Simulation summary

(1 0 0)-oriented β-NaFeO2-type ZnGeN<sub>2</sub> surface, 10.9 Å thick film by GGA-PBEsol → E<sub>vac</sub> − E<sub>CBM</sub> 4.43 eV
Al2SiO5 (Pnnm), neutral O vacancy (site 1 of 4), 32-atom cell by GGA-PBE → average outward displacement of the defect's nearest neighbors -0.137 Å, largest displacement of a host atom 0.275 Å
(0 1 0)-oriented Fe<sub>5</sub>Co surface (Cmmm), 17.9 Å thick film by GGA-PBEsol → density of electronic states g(E) within roughly 0.2 eV on either side of the Fermi level 0.786 states/eV per atom, degree of spin polarisation around E<sub>F</sub> 4.12 %, largest local magnetic moment (spin contribution) 2.590 Bohr magnetons
ZrTiN2Cl2 (P2/m), sheet, 1 layer by LDA+U (remark: doubtful: it includes the strain energy of another functional's geometry) → cleavage energy E<sub>cl</sub> 0.13 J/m^2
AgAlSSe (Cc) by PBE0@PBE → calculated smallest direct gap 3.241 eV
(1 1 0)-oriented zircon-type YPO<sub>4</sub> surface, 7.3 Å thick film by GGA-PBEsol → calculated band gap 4.74 eV [experiment: bulk YPO4 (I41/amd): optical gap = 8.55 eV (powder, 7 K, exciton peak in VUV luminescence excitation spectrum)]
Mg<sub>6</sub>AsP<sub>3</sub> (R-3m) by PW91 → hole conductivity effective mass (directional harmonic mean) 0.521 m_0
(1 0 0)-oriented In<sub>3</sub>N<sub>2</sub>As surface (Imm2), 3.7 Å thick film by GGA-PBEsol → surface energy σ 0.65 J/m^2
LaTeCl (Pnma), neutral Cl vacancy (VCl), relative to the pure elements, supercell of 24 atoms by GGA-PBEsol → formation energy E<sub>f</sub> 3.40 eV
CdZnSeTe (R3m), Ga-for-Zn substitution (GaZn), 1 out of 7 by GGA-PBEsol → length of lattice vector a 4.313 Å, unit-cell parameter c 21.07 Å, ⟨d⟩ from the doped site to its 4 NNs 2.673 Å, relative change in mean atomic volume 1.559 %
(1 0 0)-oriented Y<sub>2</sub>O<sub>2</sub>Te surface (I4/mmm), 3.9 Å thick film by SevenNet-0 (machine-learned potential) → surface energy σ 0.68 J/m^2
TeI, Se-for-I substitution (SeI) (2-fold site) in a sheet, 1 out of 16 by PBE+D3(BJ) → substitution energy E<sub>sub</sub> 1.21 eV
cubic SrTiO<sub>3</sub> (Pm-3m) by LAK → calculated widest DOS gap near the Fermi level E<sub>F</sub> 2.440 eV, calculated highest occupied to lowest unoccupied eigenvalue gap 2.440 eV [experiment: band gap = 3.2 eV (cubic perovskite)]
(11-20)-oriented AlBAs<sub>2</sub> surface (R3m), 7.4 Å thick film by GGA-PBE → E<sub>vac</sub> − E<sub>VBM</sub> 5.11 eV
Mo<sub>2</sub>SSe<sub>3</sub> (Cm), 2D form, layer count 3 by PBE+D3(BJ) (remark: doubtful) → conduction-band effective mass 0.70 m_0
wurtzite InN (P63mc), (10-10) surface, 9.3 Å film by GGA-PBE → E<sub>vac</sub> − E<sub>VBM</sub> 5.14 eV